{"formula": "rubidium scandium fluoride (RbScF₄)", "sg": "P4/mbm", "case": "on the lattice of RbAlF4", "xc": "PBE", "computed smallest direct gap [eV]": 6.401}
{"formula": "NaMgHBr₂", "sg": "P2/m", "case": "on the lattice of NaMgHCl2", "xc": "PBEsol", "average nearest-neighbor distance [Å]": 2.360, "mean distance between the bromine site and the 2 closest atoms [Å]": 2.590}
{"formula": "cesium potassium hafnium fluoride (CsKHfF₆)", "sg": "P3m1", "xc": "GW (G₀W₀@PBEsol)", "computed bandgap energy [eV]": 10.70}
{"formula": "MgGeO2", "sg": "P4mm", "case": "at 1.5 GPa", "xc": "rev-vdW-DF2", "ΔV/V0 [%]": -7.420}
{"formula": "Ge₇Si₅", "sg": "Cm", "xc": "PBEsol", "unit-cell edge length a [Å]": 13.08, "length of lattice vector b [Å]": 3.950, "length of lattice vector c [Å]": 11.14, "D_calc [g/cm3]": 4.141, "average nearest-neighbor distance [Å]": 2.386, "β angle of the conventional unit cell [°]": 115.3}
{"formula": "zirconium tantalum carbide (Zr₂TaC₃)", "sg": "P3̄m1", "xc": "LDA", "DOS within ~0.2 eV of EF [states/eV per atom]": 0.252}
{"formula": "titanium orthosilicate", "sg": "Cmmm", "xc": "LDA", "Debye temperature from elastic constants [K]": 948.7}
{"formula": "potassium sodium vanadium oxide (KNa₆VO₆)", "sg": "R3̄m", "xc": "r²SCAN", "maximum local spin moment [μB]": 0.000}
{"formula": "tungsten zirconium sulfide (WZrS₄)", "case": "two-dimensional (2D) nanosheet, +1% uniaxial strain in its plane, at right angles to a shortest lattice vector", "xc": "PBE", "DOS within ~0.2 eV of EF [states/eV per atom]": 0.568, "strain energy per atom [meV atom⁻¹]": 0.751, "uniaxial stress (tension positive) [N/m]": 0.883}
{"formula": "La2FeAlO6", "sg": "R-3", "xc": "CHGNet 0.3.0 (machine-learned potential)", "min. optical phonon freq. at Γ (imag. as negative) [cm-1]": -37.70}
{"formula": "vanadium(IV) selenide", "case": "two-dimensional (2D) nanosheet, on the lattice of VS2", "xc": "PBE", "E_vac − EF [eV]": 4.88}
{"formula": "carbon dioxide", "sg": "I4̄2d", "xc": "PBEsol", "εs": 6.3, "experiment": "CO2 (Pa-3): static permittivity 2.12 (polycrystal, 96% dense, time-domain reflectometry)"}
{"formula": "TaNb₃As₂P₂", "sg": "Pmm2", "case": "-2.4% biaxial strain in the (001) plane", "xc": "PBEsol", "remark": "doubtful", "DOS within ~0.2 eV of EF [states/eV per atom]": 0.139}
{"formula": "lead gallium oxide (PbGa₂O₄)", "sg": "Cc", "case": "-1.5% biaxial strain in the (001) plane", "xc": "PBE", "computed bandgap energy [eV]": 3.46}
{"formula": "Hf₃S₄Se₂", "case": "two-dimensional (2D) nanosheet", "xc": "PBE", "electron affinity χ [eV]": 5.02}
{"formula": "Nb-Ta compound NbTa₃", "sg": "P4/mmm", "xc": "SevenNet-0 (machine-learned potential)", "remark": "without LO-TO splitting", "highest Γ-point phonon frequency [cm-1]": 120}
{"formula": "cubic perovskite barium ruthenium trioxide", "sg": "Pm3̄m", "case": "at 2 GPa", "xc": "HSEsol", "maximum local spin moment [μB]": 1.092}
{"formula": "zinc-blende aluminium arsenide", "sg": "F4̄3m", "case": "-0.75% uniaxial strain along [111]", "xc": "RPBE", "remark": "doubtful: the result may have an error that comes from the set-up or the analysis", "me* [m0]": 0.32, "experiment": "unstrained AlAs (F-43m): electron mass 0.71 m_e (density-of-states, X minimum)"}
{"formula": "hafnium zirconium sulfide (Hf₃Zr₂S₁₀)", "case": "two-dimensional (2D) nanosheet, +1.5% uniaxial strain along a shortest lattice vector, other dimensions held", "xc": "PBEsol", "direction-averaged hole mass mh (harmonic mean) [m0]": 0.242, "strain energy per atom [meV atom⁻¹]": 1.986, "uniaxial stress (tension positive) [N/m]": 1.183}
{"formula": "AgVGe₂O₆", "sg": "C2/c", "xc": "PBE+U", "unit-cell edge length a [Å]": 10.27, "length of lattice vector b [Å]": 9.071, "length of lattice vector c [Å]": 5.638, "β angle of the conventional unit cell [°]": 106.9}
{"formula": "gallium aluminum nitride (Ga₅AlN₆)", "sg": "Cm", "case": "-2.4% biaxial strain in the (001) plane", "xc": "PET-OMAD-S (machine-learned potential)", "V/N [Å3/atom]": 10.8}
{"formula": "magnesium cadmium oxide (Mg₃CdO₄)", "sg": "Pm3̄m", "xc": "PBEsol", "V/N [Å3/atom]": 10.6}
{"formula": "hcp nickel", "sg": "P6₃/mmc", "case": "spins ferromagnetic", "xc": "vdW-DF-cx", "DOS within ~0.4 eV of EF [states/eV per atom]": 1.707, "spin polarisation in the vicinity of the Fermi level [%]": -70.42, "maximum local spin moment [μB]": 0.644, "experiment": "Ni (Fm-3m): ordered moment 0.6 μB (for Ni, reduced to saturation at 0 K)"}
{"formula": "Ga₄N₃Sb", "sg": "P3m1", "case": "at 2 GPa", "xc": "r2SCAN+rVV10", "V/N [Å3/atom]": 14.8}